Simulation summary

C2 Si1 Zr1 (P63mc) by AM05 => computed band gap 0.68 eV
Rb2Zn2OSeS (Cm) by HISS => computed band gap 3.73 eV
BaSrCu4O4 (I-4m2) by PBEsol0 => computed band gap 3.64 eV
As1 In6 N4 P1 (P3m1) by r2SCAN => computed band gap 0.00 eV
Cu4 Pb1 Sn1 Te6 (Cm) by N12 => computed band gap 0.00 eV
orthorhombic tin monosulfide (Pnma), +1% biaxial strain in the (100) plane by AM05 => computed band gap 1.06 eV [experimental value: unstrained SnS (herzenbergite, Pnma): band gap 1.1 eV (indirect)]
Al2 C1 Fe2 La2 (C2/m) by optB88-vdW => computed band gap 0.00 eV
Fe1 O6 Sr2 Ta1 (Fm-3m) by HSE06 (remark: not the ground state) => computed band gap 2.88 eV [experimental value: Fe1 O6 Sr2 Ta1 (alloy, Pnma): band gap 2.08 eV (nanostructure, diffuse reflectance)]
Cl6 Cs1 In1 K1 Li1 (P3m1) by DD-RSH-CAM => computed band gap 7.22 eV
gallium arsenate (Cmmm) by HSE06 => computed band gap 2.74 eV
Pd1 Sr1 Zn1 (P-6m2) by HSEsol => computed band gap 0.00 eV
GaBr2I (P-1), at 2 GPa by LDA => computed band gap 1.90 eV
In2GaAl2P5 (I-4m2) by mTASK => computed band gap 2.64 eV
CrTe2 (P63/mmc) by HSE12 (remark: not the ground state; doubtful) => computed band gap 1.03 eV
Al1 Ti4 (I4/m), on the lattice of Zr4Al by optB88-vdW => computed band gap 0.00 eV
Al1 La2 Mg1 (Fm-3m), on the lattice of MgY2Al by HSE06 => computed band gap 0.00 eV